| crystal | space group | case | theory | result | observed |
|---|---|---|---|---|---|
| ScLuTa2O8 | P2 | - | DFT (PBE) | minimum first-shell distance around O 1.904 Å; longest O bond length in the first coordination shell 2.299 Å | - |
| NbO8Rb3 | I-42m, no. 121 | - | r2SCAN meta-GGA | computed bandgap energy 3.3 eV | - |
| Ga4SbAs3 | P-43m | - | MACE-MPA-0 (machine-learned potential) | bulk modulus 54 GPa | - |
| ordered W0.25Mo0.75N | P-6m2, no. 187 | - | PET-MAD-S 1.6 (machine-learned potential) | C44 174.7 GPa | - |
| L12 yttrium trialuminide | - | - | DFT-LDA | average DOS within approximately ±0.2 eV of the Fermi level 0.296 states/eV per atom; mean Fermi velocity ⟨v_F⟩ 8.119 10⁵ m/s; isotropic shear modulus μ (Hill approximation) 67.91 GPa; Hill-averaged Young's modulus 160.7 GPa; C11 172.1 GPa; C12 40.94 GPa | - |
| BeO | F-43m | +0.8% biaxial strain in the (111) plane | WC | atomic volume 7 A^3/atom | unstrained BeO (P63mc): volume = 6.90 Å³/atom (diffraction) |
| Cs2F6MoZn | Fm-3m, no. 225 | - | DFT (PBE) | atomic volume 24 A^3/atom | - |
| Ge3Ni5Pt3Si5 | Pm, no. 6 | - | DFT (PBEsol) | enthalpy of formation -0.5 eV/atom | - |
| Ge2SbAlSe5 | P3m1 | +1.6% biaxial strain in the (0001) plane, other dimensions held | rev-vdW-DF2 | computed smallest direct gap 0.543 eV | - |
| MnNi6Pt | P4/mmm, no. 123 | using the MnCoNi6 cell parameters | vdW-DF-C09 | net spin moment 0.6 Bohr magnetons per atom | - |
| TiHfCN | P4/mmm | - | WC | average DOS within approximately ±0.2 eV of the Fermi level 0.283 states/eV per atom; mean Fermi velocity ⟨v_F⟩ 6.878 10⁵ m/s | - |
| ordered ZnS0.5Se0.5 | P-4m2, no. 115 | uniaxial [100] strain of -1% | SevenNet-l3i5 (machine-learned potential) | energy relative to the unstrained structure 0.497 meV/atom; uniaxial stress (tension positive) -0.727 GPa | - |